Calculated properties

Compound & Space group & lab value & Functional & Result \\
\hline
tetragonal TlCl2 (thallium chloride) & I41/a, No. 88 & - & HSEsol & volume 31.0 Å³/atom \\
orthorhombic barium zinc oxysulfide & Cmcm, No. 63 & volume 19.47 Å³/atom (240 K, diffraction) & HSE06 & volume 19.6 Å³/atom \\
RbCl & Pm-3m & RbCl (rocksalt, Fm-3m): band gap 8.2 eV (80 K, direct, Γ15(3/2)-Γ1 interband threshold, optical absorption) & r2SCAN & computed direct gap Eg^dir 5.85 eV \\
manganese(II) titanate-I & - & volume 10.89 Å³/atom (diffraction) & r²SCAN+rVV10 & volume 10.7 Å³/atom \\